DFT results

Crystal	Symmetry	System	Method	Remark	Result	experiment
(100)-oriented BiCuOSe surface	P4/nmm	9.7 Å thick	HSE06	-	calculated smallest direct gap 0.709 eV	-
WMoSO3	Amm2	-	PBE	doubtful: it includes the strain energy of another functional's geometry	energy of mixing from WMoO4 and WMoS4 in the Cmmm structure 143.4 meV/atom	-
cubic AlN	F-43m	-	PET-OMAD-S (machine-learned potential)	-	volume 10.5 Å³/atom	AlN (P63mc): volume 10.43 Å³/atom (diffraction)
2H-MoTe2	P63/mmc	sheet, 3 layers	LDA	-	cleavage energy 0.24 J/m2	-
As2Ni2Sr	I4/mmm	-	PBEsol	-	volume 17.2 Å³/atom	-
Li4NbTi3	Im-3m	-	PBE	-	magnetic moment 0.11 μB/atom	-
GaLi3SrTe4	P-43m	neutral point defect Ga_{Te}, 36-atom simulation cell, with respect to the elemental phases	PBE	-	formation energy 2.16 eV	-
Ni2PdPt	Pmmm	-	r2SCAN	-	magnetic moment 0.64 μB/atom	-